Calculated properties

Calculations on a sheet of VPtSe3Te in Pm (1 layer) with r2SCAN+D3(BJ)+SOC (remark: doubtful) yield an ionisation energy of 5.27 eV.
With HSE06+D3(BJ), we obtain for F substituting for O in MoOCl4 in I4 (1 in 4) (remark: doubtful: the run may have ended in a false, metastable or unconverged electronic or spin state) a theoretical largest Eg near the Fermi energy of 1.483 eV.
Calculations on the (100) BaGa2Al4 surface in Cmmm, #65 (9.0 Å film) with PBEsol yield a surface energy γ of 0.83 J/m².
Calculations on BaScCuS3 in Cmcm with r²SCAN yield a cell parameter a of 3.897 angstrom, a unit cell dimension b of 13.45 angstrom and a lattice constant c of 9.812 angstrom.
Calculations on the (100) Zr2TiGa2 surface in P4/mbm, #127 (7.0 Å film) with r²SCAN yield an avg. NN distance rNN of 2.686 angstrom, an extent of the slab's atomic coordinates along the surface normal of 5.600 angstrom and a shortest interatomic distance of 2.581 angstrom.
Calculations on the (110) KBaHgSb surface in F-43m, #216 (14.4 Å film) with HSE06 yield an avg. NN distance rNN of 3.524 angstrom, an extent of the slab's atomic coordinates along the surface normal of 12.40 angstrom and a shortest interatomic distance of 3.437 angstrom.
Calculations on the (10-10) surface of Ru3Ir2Co in P-3m1 (6.9 Å film) with r²SCAN yield an electronic density of states near the Fermi level (within about 0.2 eV) of 1.171 states/eV per atom, a spin polarisation near the Fermi level of -8.82 % and a largest local magnetic moment (spin contribution) of 1.969 μ_B.
With HSE06, we obtain for the (110) surface of Bi2Ge2O7 in C2/m (11.3 Å film) an E_vac − E_CBM of 3.44 eV.
Calculations on CaTaN2 in R-3m, #166 with LDA (remark: doubtful: it includes the strain energy of another functional's geometry) yield a ΔHf of -1.90 eV per atom. As measured, it has a formation enthalpy of -643.7 kJ/mol (powder, high-temperature oxide melt drop solution calorimetry).
Calculations on Ru2Si in Pnma, #62 with HSE06 yield an electronic density of states near the Fermi level (within about 0.4 eV) of 0.506 states/eV per atom.
With HSE06, we obtain for I substituting for Te (site 1 of 2) in Cd7S2Se3Te2 in Cm (1 in 6) (remark: doubtful: it includes the strain energy of another functional's geometry) an energy of substitution of 0.79 eV.
Calculations on the (110) half-Heusler ScNiBi surface (6.5 Å film) with LDA (remark: doubtful: it includes the strain energy of another functional's geometry) yield a surface energy γ of 1.49 J/m².